tetragonal Lu$_{2}$CI in I4$_{1}$/amd, #141 | r2SCAN | volume 21.6 Å³/atom
L12 Pt$_{3}$V | PBE | volume 15.1 Å³/atom; vs experiment: volume 14.49 Å³/atom (diffraction)